First-principles data

With PBE0, we obtain for GaAl2Lu2N5 [R-3m, no. 166] a computed lowest direct bandgap of 3.904 eV, a GH of 115.2 GPa, an E_VRH of 294.7 GPa, a C11 of 420.3 GPa, a C12 of 148.5 GPa and a C13 of 93.62 GPa. With HSE06, we obtain for LiScS2 [R-3m, no. 166] a computed lowest direct bandgap of 3.691 eV. Experimentally, unstrained Ta2BaO6 (tetragonal, P4/mbm) has a band gap of 3.8 eV. Calculations on Ta2BaO6 [P-31m, no. 162] ((0001) plane strained biaxially by +0.8%) with HSE06 yield a computed lowest direct bandgap of 5.867 eV. Calculations on VGaO4 [F-43m, no. 216] with r²SCAN yield a computed lowest direct bandgap of 4.210 eV. With HSE06, we obtain for In4BAs2PSb2 [Cm, no. 8] a computed lowest direct bandgap of 0.389 eV. With DD-PBE0, we obtain for YTlSe2 [P63/mmc] (+1% biaxial strain in the (0001) plane) a computed lowest direct bandgap of 2.755 eV. In the lab, PbBr2 (Pnma) at ambient pressure shows an optical gap of 3.97 eV (8 K, polarized reflectance). Calculations on cotunnite-type PbBr2 [Pnma, no. 62] (external pressure of 6 GPa) with PBEsol yield a computed lowest direct bandgap of 3.050 eV. Experimentally, Al2SrO4 (P21) has a band gap of 6.5 eV. With MGGAC, we obtain for Al2SrO4 [C2, no. 5] a computed lowest direct bandgap of 5.419 eV.